Simulation summary

DD-r²SCANH with spin-orbit coupling predicts that Ag2CdSnSeS3 in Cm, No. 8 has a theoretical band gap of 1.29 eV. DFT (r2SCAN) predicts that a (021) slab of FeCo2B in Pnma, No. 62 has a work function of 4.61 eV. DFT (r2SCAN) gives the (110) surface of Sr5Nb2O10 in Cmc21 a surface energy of 0.83 J/m2. DFT (r2SCAN) gives HoRuSi in Pnma, No. 62 a bulk modulus of 144 GPa. DD-r²SCANH with spin-orbit coupling predicts that La3GaSe6 in Cmc21, No. 36 has a theoretical band gap of 2.88 eV. r²SCAN+rVV10 gives tetragonal BaO2 in I4/mmm a largest acousto-optic figure of merit for longitudinal sound of 12.10 10⁻¹⁵ s³/kg, a largest Brillouin figure n⁷p²/ρv of 165.4 10⁻⁹ m² s/kg, a change of the mean refractive index with pressure of 4.56 10⁻³ per GPa and a largest stress-optic coefficient of 11.19 per TPa. HSE06, on the structure from r²SCAN+U predicts that Mg4Fe3GaO4(BO3)4 in Pm, No. 6 has an electronic permittivity of 3.50. DFT (r2SCAN) predicts that a (31-3) slab of Mg3CdO4 in Cm, No. 8 has a surface energy of 1.29 J/m2. r²SCAN+rVV10 predicts that Sb4O5Cl2 in P21/c, No. 14 has an energy of formation of -1.41 eV/atom. Measurements on Sb4O5Cl2 (P21/c) find a formation enthalpy of -1451.4 kJ/mol (single crystal, 298 K). a fit to the RPA's screening (on r²SCAN's bands) predicts that wurtsalt ZnZrN2 in P3m1 has an inverse range of the screening of 1.43 Å⁻¹. DFT (r2SCAN) gives Sc6Co2H in P21/c, No. 14 a net moment of 0.00 μB/atom. r²SCAN's bands with HSE06's correction to the gap (without spin-orbit coupling) gives Rb2TiTeO6 in R3 (temperature: 300, carriers: holes, doping: 19) a theoretical band gap of the bands used of 3.95 eV. DFT (r2SCAN) gives Ba5Ir6O18 in Im-3, No. 204 an energy of formation of -1.57 eV/atom. DFT (r2SCAN) predicts that Ga2SbAs in I-42d, No. 122 has an electronic permittivity by r2SCAN of 13.23. DD-RSH-CAM with spin-orbit coupling gives AgCuAl2Se4 in I-42m, No. 121 a theoretical excess of the least direct gap over the band gap by DD-RSH-CAM of 0.00 eV. r²SCAN+U, with HSE06's ε∞ predicts that CaCuGe2O6 in C2/c, No. 15 has a static permittivity of 10.0. Boltzmann equation in r²SCAN, with Mg's mass set to 112.4 gives MgGeAs2 in I-42d (temperature: 300, mass of: Mg, mass: 112.4) a mean lattice thermal conductivity at 300 K by the Boltzmann equation in r2SCAN, with one element's mass changed of 10.30 W/(m K), a lattice thermal conductivity in its best direction at 300 K by the Boltzmann equation in r2SCAN, with one element's mass changed of 10.44 W/(m K), a lattice thermal conductivity in its worst direction at 300 K by the Boltzmann equation in r2SCAN, with one element's mass changed of 10.23 W/(m K), a ratio of the best direction's lattice thermal conductivity to the worst's at 300 K by the Boltzmann equation in r2SCAN, with one element's mass changed of 1.02, a mean lattice thermal conductivity with one isotope of each element at 300 K by the Boltzmann equation in r2SCAN, with one element's mass changed of 10.67 W/(m K) and a mean width of the phonons, as a share of their frequency, at 300 K by the Boltzmann equation in r2SCAN, with one element's mass changed of 0.81 %. r²SCAN+D4 predicts that Ge3Te4 in R-3m, No. 166 has a shear modulus of 6 GPa and a Young's modulus of 16 GPa. DFT (r2SCAN) gives Li6Sb2As in P-62m, No. 189 a volume of 18.3 Å³/atom. r²SCAN+rVV10 gives CaZrV2O8 in I-4m2, No. 119 a bulk modulus of 152 GPa. hybrid DFT (HSE06) predicts that AlGeTe in R-3m, No. 166 has a theoretical least direct gap of 1.30 eV. Eliashberg theory (on r²SCAN's linear response, with PBEsol's spin-orbit correction) predicts that Sc2TaOs3 in Cmmm, No. 65 has a Sommerfeld coefficient γ in r2SCAN, with any correction for spin-orbit coupling of 6.56 mJ/(mol K²), a superconducting temperature by anisotropic Eliashberg theory in r2SCAN, with any correction for spin-orbit coupling of 0.0 K, an electron-phonon coupling λ of 0.18, a superconducting temperature by isotropic Eliashberg theory in r2SCAN, with any correction for spin-orbit coupling of 0.0 K, a product of λ and the phonons' mean square energy in r2SCAN, with any correction for spin-orbit coupling of 90 meV² and a logarithmic mean energy of the phonons that couple of 19.0 meV. r²SCAN, for the best-conducting or the mean polarisation predicts that ZrFe3Ge2 in Pmmn, No. 59 (wavelength: 633, thickness: 10) (remark: above a zero of ε1 at 1.32 eV that is too damped to count) has an energy of the lowest plasmon for the best-conducting or the mean polarisation of 18.43 eV. vdW-DF3-opt2 gives Ta2S in I4/mmm, No. 139 an energy of formation of -0.60 eV/atom. HSE06 with spin-orbit coupling gives KLiTe in P4/nmm an excess of the least direct gap over the band gap by HSE06 with spin-orbit coupling of 0.00 eV and a narrowing of HSE06's band gap by spin-orbit coupling of 0.27 eV. DFT (r2SCAN) predicts that a (111) slab of Zr2Ge in I4/mcm, No. 140 has a surface energy of 2.03 J/m2. optB88-vdW predicts that GaS in R-3m, No. 166 has a volume of 22.3 Å³/atom. In the lab, GaS (P63/mmc) shows a volume of 21.57 Å³/atom (diffraction). r²SCANh predicts that Ca2Ge3O8 in C2/m, No. 12 has a net moment of 0.00 μB/atom. anisotropic Eliashberg theory in PBEsol predicts that FeSi-type TcSi has a superconducting temperature by anisotropic Eliashberg theory of 1.5 K. DFT (r2SCAN) gives ScTi3N4 in R-3m, No. 166 a bulk modulus of 274 GPa. DFT (r2SCAN) predicts that a (110) slab of HfRe in Pm-3m, No. 221 has a work function of 4.59 eV. DFT (r2SCAN) predicts that the (100) surface of Y3SnC in Pm-3m has a surface energy of 1.06 J/m2.